PET-OMat-S (machine-learned potential) predicts that orthorhombic InGa₄Sb₂As₃ (space group Imm2) has a θ_D from the mean sound velocity of 258.7 K. rVV10 predicts that triclinic C₆H₁₀Br₂HgN₂S₄ (space group P1̄) (under an applied pressure of 3 GPa) has an electron effective mass m* of 1.57 m_0. SCAN predicts that trigonal Mg₂SnS₂Te (space group P3m1) (remark: doubtful: it includes the strain energy of another functional's geometry) has a formation energy from the elements of -0.98 eV atom⁻¹. r²SCAN predicts that hexagonal Co₇Pd (space group P6̄m2) has a magnetization M of 1.63 μB per atom. GGA-PBEsol gives trigonal AgHf₂N₃ (space group P3̄m1) (with the lattice vectors of NaHf₂N₃) a harmonic mean of the directional hole effective masses of 0.936 m_0, a C11 of 384.8 GPa, a C12 of 152.2 GPa, a C13 of 98.11 GPa and a C33 of 210.5 GPa. r²SCAN predicts that orthorhombic TcPt₃O₆ (space group Cmmm) (-1.5% (010) biaxial strain) has an electronic density of states near the Fermi level (within about 0.2 eV) of 0.370 states/eV per atom, a strain energy E_s of 6.280 meV per atom and an avg. in-plane stress (+ = tension) of -5.763 GPa. GGA-PBEsol predicts that tetragonal UPSe (space group P4/nmm) (+0.8% uniaxial strain parallel to [001]) has a magnetization M of 0.70 μB per atom. As measured, unstrained UPSe (I4/mmm) has a saturation moment per atom of 0.3433 μB (5 K, spontaneous moment from easy-axis magnetisation). GGA-PBEsol predicts that rhombohedral Li₂Ni₃As (space group R3̄m) has a formation energy from the elements of -0.31 eV atom⁻¹. LAK predicts that SrWO4 (space group I41/amd) has a formation energy from the elements of -2.93 eV atom⁻¹. Measurements on SrWO4 (tetragonal, I41/a) find a formation enthalpy of -1639.7 kJ/mol (298 K). MS0 gives Y2In2Ge2N (space group I4/mmm) an electronic density of states near the Fermi level (within about 0.2 eV) of 0.331 states/eV per atom. GGA-PBEsol gives trigonal AuNi₈CuSn₂ (space group P3m1) a volume per atom of 12.5 Å³/atom. SevenNet-0 (machine-learned potential) gives orthorhombic TaNb₅Mo₆ (space group Immm) a minimum optical phonon frequency ω_min at the Γ point (imaginary modes negative) of 44.61 1/cm. TASK gives CuInGa4Se8 (space group P-42m) a calculated E_g^dir of 1.278 eV. SevenNet-0 (machine-learned potential) predicts that triclinic CaCuAuSn₂ (space group P1) has a compression modulus of 56 GPa. GFN1-xTB (tight binding) predicts that monoclinic Bi₄Sb₂Te₉ (space group Cm) has a volume per atom of 30.1 Å³/atom. MACE-MPA-0 (machine-learned potential) gives CoPt6In (space group P4/mmm) (remark: not the ground state) a C44 of 84.82 GPa, a Poisson's ratio (Voigt–Reuss–Hill average) of 0.356, a longitudinal wave velocity of the polycrystalline aggregate of 4.103 km s⁻¹, a polycrystalline transverse sound velocity of 1.937 km s⁻¹ and a θ_D from the mean sound velocity of 259.6 K. rev-vdW-DF2 predicts that trigonal Hf₂ZrNbS₈ (space group P3m1) (+1.6% uniaxial strain parallel to [11̄00]) has a volume per atom of 21.6 Å³/atom. r²SCAN gives monoclinic TaNb₂Mo₃ (space group P2/m) (-1.5% (001) biaxial strain) a longest Mo–neighbour distance in the first coordination sphere of 2.880 Å and a lattice strain perpendicular to the (001) planes of 2.283 %. HLE17 gives A-type gadolinium(III) oxide (sheared by +1.8% between the [112̄0] and [11̄00] axes) a maximum spin magnetic moment on a single atom of 6.646 μ_B. MACE-MPA-0 (machine-learned potential) predicts that rhombohedral Co₄As₄Te₃Se (space group R3) has a compression modulus of 112 GPa. HSE06 gives rhombohedral lithium ytterbium sulfide (LiYbS₂) (space group R3̄m) a volume per atom of 19.4 Å³/atom. PET-OMat-S (machine-learned potential) gives monoclinic Sr₃CuMoO₆ (space group C2/c) a compression modulus of 70 GPa. r²SCAN gives rhombohedral calcium silicofluoride (CaSiF₆) (space group R3̄) (-2% uniaxial strain parallel to [0001]) a median energy of optical transitions of 18.28 eV and a σ_uniaxial (tensile > 0) of -0.764 GPa. HSE06@PBE gives orthorhombic MgPbSeTe (space group Pmm2) a calculated E_g^dir of 0.669 eV.